Simulation summary

Task: estimate the PBE+D3(BJ) result for Zn2PCl (P3m1).
Answer: lattice constant a 3.960 Å, lattice constant c 6.540 Å, density 3.687 g/cm³, mean distance to the nearest neighbour 2.340 Å, shortest distance from Zn to its first shell of neighbours 2.256 Å and longest distance from Zn to its first shell of neighbours 2.556 Å

Q: What does r2SCAN+rVV10 give for ordered Sn0.5Ge0.5O (P4/nmm) (ε_biax = -1.5% in the (001) plane)?
A: The lattice constant a is 3.626 Å, the lattice constant c is 9.144 Å, the density is 6.168 g/cm³, the mean distance to the nearest neighbour is 2.125 Å, the shortest distance from Sn to its first shell of neighbours is 2.180 Å and the longest distance from Sn to its first shell of neighbours is 2.180 Å.

Task: estimate the rVV10 result for WTa3Se4Te4 (P3m1).
Answer: lattice constant a 3.572 Å, lattice constant c 27.34 Å, density 8.537 g/cm³, mean distance to the nearest neighbour 2.706 Å, shortest distance from Ta to its first shell of neighbours 2.626 Å and longest distance from Ta to its first shell of neighbours 2.829 Å

Q: What does DFT (PBE) give for YSc6InN8 (Pmm2) (ε_biax = +0.75% in the (001) plane)?
A: The lattice constant a is 3.273 Å, the lattice constant b is 4.642 Å, the lattice constant c is 12.93 Å, the density is 4.948 g/cm³, the mean distance to the nearest neighbour is 2.264 Å and the shortest distance from Sc to its first shell of neighbours is 2.225 Å.

Q: What does DFT (PBEsol) give for Mo2NbCN2 (Pm) (ε_biax = -1.2% in the (001) plane)?
A: The lattice constant a is 4.997 Å, the lattice constant b is 2.819 Å, the lattice constant c is 5.216 Å, the density is 8.345 g/cm³, the mean distance to the nearest neighbour is 2.026 Å and the shortest distance from N to its first shell of neighbours is 1.976 Å.

Task: estimate the DFT (PBE) result for Cd2SnMgO4 (Pmm2) (ε_biax = -1.6% in the (001) plane).
Answer: lattice constant a 3.520 Å, lattice constant b 7.349 Å, lattice constant c 5.037 Å, density 5.503 g/cm³, mean distance to the nearest neighbour 2.082 Å and shortest distance from Sn to its first shell of neighbours 2.178 Å

Task: estimate the PBE+U result for Ag2Zr2CrF14 (C2).
Answer: lattice constant a 9.093 Å, lattice constant b 6.912 Å, lattice constant c 9.407 Å and β of the conventional cell 92.20 °

Task: estimate the DFT (PBEsol) result for ordered Hf0.5Zr0.5C (P4/mmm) (-2.4% [001] uniaxial strain).
Answer: lattice constant a 3.294 Å, lattice constant c 4.527 Å, density 9.930 g/cm³, mean distance to the nearest neighbour 2.264 Å, shortest distance from Zr to its first shell of neighbours 2.264 Å and longest distance from Zr to its first shell of neighbours 2.329 Å

Q: What does DFT-LDA give for MgHgS2 (R3m) (-1.6% uniaxial strain along [11-20])?
A: The lattice constant a is 4.072 Å, the lattice constant c is 19.65 Å, the density is 5.166 g/cm³, the mean distance to the nearest neighbour is 2.447 Å, the shortest distance from S to its first shell of neighbours is 2.425 Å and the longest distance from S to its first shell of neighbours is 2.519 Å.

Task: estimate the DFT (PBEsol) result for PdNiGe2 (Pmn21) (-0.5% uniaxial strain along [100]).
Answer: lattice constant a 3.466 Å, lattice constant b 5.594 Å, lattice constant c 6.002 Å, density 8.857 g/cm³, mean distance to the nearest neighbour 2.406 Å and shortest distance from Ge to its first shell of neighbours 2.401 Å

Task: estimate the DFT (PBEsol) result for Sr2HfSnSe6 (P4/mmm) (at 2.5 GPa).
Answer: lattice constant a 7.259 Å, lattice constant c 5.111 Å, density 5.835 g/cm³ and mean distance to the nearest neighbour 2.763 Å

Q: What does DFT (PBEsol) give for Ce2RuAlO6 (P4/mmm) (under 10 GPa)?
A: The lattice constant a is 5.317 Å, the lattice constant c is 3.769 Å, the density is 7.858 g/cm³, the mean distance to the nearest neighbour is 2.000 Å, the shortest distance from Ru to its first shell of neighbours is 1.885 Å and the longest distance from Ru to its first shell of neighbours is 1.954 Å.

Measurements on MgGeN2 (wurtzite-derived orthorhombic, Pna21) find a = 5.494, b = 6.611, c = 5.166 Å (powder, on the paper's own axes). Measurements on unstrained MgGeN2 (Pna21) find a density of 4.41 g/cm³ (X-ray density, X-ray powder diffraction).
Q: What does DFT-LDA give for orthorhombic magnesium germanium nitride (Pna21) (ε_biax = -3% in the (001) plane)?
A: The lattice constant a is 5.296 Å, the lattice constant b is 6.368 Å, the lattice constant c is 5.234 Å, the density is 4.702 g/cm³, the mean distance to the nearest neighbour is 1.875 Å and the shortest distance from N to its first shell of neighbours is 1.827 Å.

Task: estimate the r2SCAN+D3(BJ) result for SnPtS4 (P3m1).
Answer: lattice constant a 3.594 Å, lattice constant c 11.30 Å, density 5.806 g/cm³ and mean distance to the nearest neighbour 2.474 Å

Q: What does PBE+U give for Cs3MnCu2F9 (P4/mmm)?
A: The lattice constant a is 4.325 Å and the lattice constant c is 12.79 Å.

Task: estimate the PBE+D3(BJ) result for ordered WS1.75Te0.25 (Cm) (+1.6% [100] uniaxial strain).
Answer: lattice constant a 11.23 Å, lattice constant b 6.365 Å, lattice constant c 6.513 Å, density 8.077 g/cm³, mean distance to the nearest neighbour 2.433 Å and shortest distance from Te to its first shell of neighbours 2.705 Å

Q: What does DFT (PBEsol) give for CdPbSSe (R3m)?
A: The lattice constant a is 4.076 Å, the lattice constant c is 19.92 Å, the density is 7.486 g/cm³, the mean distance to the nearest neighbour is 2.815 Å, the shortest distance from Pb to its first shell of neighbours is 2.959 Å and the longest distance from Pb to its first shell of neighbours is 3.008 Å.

Measurements on BaCu2Se2 (I4/mmm) find a = 4.04, c = 13.185 Å (diffraction).
Task: estimate the DFT (PBEsol) result for BaCu2Se2 (I4/mmm).
Answer: lattice constant a 3.990 Å, lattice constant c 12.94 Å, density 6.809 g/cm³ and mean distance to the nearest neighbour 2.649 Å

As measured, Cu3Sn (Pmmn) has a = 4.32, b = 5.49, c = 4.74 Å (diffraction, on the paper's own axes) and a density of 8.9 g/cm³ (orthorhombic Cu3Ti type).
Task: estimate the DFT (PBE) result for Cu3Sn (Pmmn).
Answer: lattice constant a 4.333 Å, lattice constant b 5.544 Å, lattice constant c 4.878 Å, density 8.765 g/cm³ and mean distance to the nearest neighbour 2.640 Å

Q: What does DFT (PBE) give for TaNbP2 (Cm) (at 3 GPa)?
A: The lattice constant a is 11.83 Å, the lattice constant b is 3.322 Å, the lattice constant c is 6.662 Å, the density is 8.881 g/cm³, the mean distance to the nearest neighbour is 2.524 Å and the shortest distance from Nb to its first shell of neighbours is 2.522 Å.

Task: estimate the DFT (PBEsol) result for MnCoPtNi (Pmmm) (ε_biax = -1.5% in the (001) plane).
Answer: lattice constant a 3.534 Å, lattice constant b 3.556 Å, lattice constant c 3.720 Å, density 13.06 g/cm³, mean distance to the nearest neighbour 2.507 Å and shortest distance from Pt to its first shell of neighbours 2.507 Å

As measured, unstrained MgO (periclase, Fm-3m) has a = 4.212 Å and a density of 3.6 g/cm³ (specific gravity).
Task: estimate the DFT (PBE) result for magnesium oxide (MgO) (ε_biax = -0.8% in the (111) plane).
Answer: lattice constant a 4.228 Å, density 3.542 g/cm³, mean distance to the nearest neighbour 2.114 Å, shortest distance from Mg to its first shell of neighbours 2.114 Å, longest distance from Mg to its first shell of neighbours 2.114 Å and strain normal to the (111) plane 0.265 %

Q: What does DFT (PBEsol) give for CsN2 (I4/mmm)?
A: The lattice constant a is 4.549 Å, the lattice constant c is 7.196 Å, the density is 3.589 g/cm³ and the mean distance to the nearest neighbour is 1.784 Å.

Q: What does r2SCAN meta-GGA give for Ag2CuSn (Pmm2) (+1% [001] uniaxial strain)?
A: The lattice constant a is 4.609 Å, the lattice constant b is 5.981 Å, the lattice constant c is 5.045 Å, the density is 9.506 g/cm³, the mean distance to the nearest neighbour is 2.843 Å and the shortest distance from Cu to its first shell of neighbours is 2.831 Å.

Q: What does DFT (PBEsol) give for PtPd2NiSi4 (Pm) (+1% uniaxial strain along [100])?
A: The lattice constant a is 5.502 Å, the lattice constant b is 3.466 Å, the lattice constant c is 5.885 Å, the density is 8.566 g/cm³, the mean distance to the nearest neighbour is 2.375 Å and the shortest distance from Pd to its first shell of neighbours is 2.410 Å.

Task: estimate the DFT (PBEsol) result for Fe2CoNi (P4/mmm) (under 7.5 GPa).
Answer: lattice constant a 2.854 Å, lattice constant c 15.65 Å, density 8.960 g/cm³, mean distance to the nearest neighbour 2.400 Å, shortest distance from Fe to its first shell of neighbours 2.388 Å and longest distance from Fe to its first shell of neighbours 2.854 Å

Task: estimate the r2SCAN meta-GGA result for Ni2PdIn3 (Cmmm) (ε_biax = +2% in the (001) plane).
Answer: lattice constant a 5.521 Å, lattice constant b 9.402 Å, lattice constant c 4.324 Å, density 8.408 g/cm³, mean distance to the nearest neighbour 2.671 Å and shortest distance from Pd to its first shell of neighbours 2.726 Å

Q: What does DFT (PBE) give for MgZn2O3 (Cm) (-1% biaxial strain in the (001) plane)?
A: The lattice constant a is 16.91 Å, the lattice constant b is 3.265 Å, the lattice constant c is 5.300 Å, the density is 4.609 g/cm³, the mean distance to the nearest neighbour is 1.987 Å and the shortest distance from Mg to its first shell of neighbours is 1.970 Å.

Task: estimate the DFT-LDA result for RhIr3O8 (Cmmm) (ε_biax = -1% in the (001) plane).
Answer: lattice constant a 6.221 Å, lattice constant b 6.237 Å, lattice constant c 6.302 Å, density 10.97 g/cm³, mean distance to the nearest neighbour 1.929 Å and shortest distance from O to its first shell of neighbours 1.925 Å

In the lab, unstrained Si (4H, P63/mmc) shows a = 3.84, c = 12.59 Å (single crystal, X-ray diffraction). In the lab, unstrained Si (diamond type, Fd-3m) shows a density of 2.33 g/cm³.
Q: What does DFT (PBEsol) give for 4H-Si (P63/mmc) (+3% biaxial strain in the (11-20) plane)?
A: The lattice constant a is 3.912 Å, the lattice constant c is 12.98 Å, the density is 2.217 g/cm³, the mean distance to the nearest neighbour is 2.373 Å, the shortest distance from Si to its first shell of neighbours is 2.373 Å and the longest distance from Si to its first shell of neighbours is 2.428 Å.

Task: estimate the DFT (PBE) result for Pb2SSe (P21/m) (-1.2% uniaxial strain along [001]).
Answer: lattice constant a 10.61 Å, lattice constant b 4.341 Å, lattice constant c 10.46 Å, density 7.672 g/cm³, mean distance to the nearest neighbour 3.023 Å and shortest distance from Pb to its first shell of neighbours 2.991 Å

Task: estimate the DFT-LDA result for La2AuCoSb4 (P-4m2) (-1.5% biaxial strain in the (001) plane).
Answer: lattice constant a 4.275 Å, lattice constant c 10.40 Å, density 8.919 g/cm³, mean distance to the nearest neighbour 2.891 Å, shortest distance from Sb to its first shell of neighbours 2.676 Å and longest distance from Sb to its first shell of neighbours 3.341 Å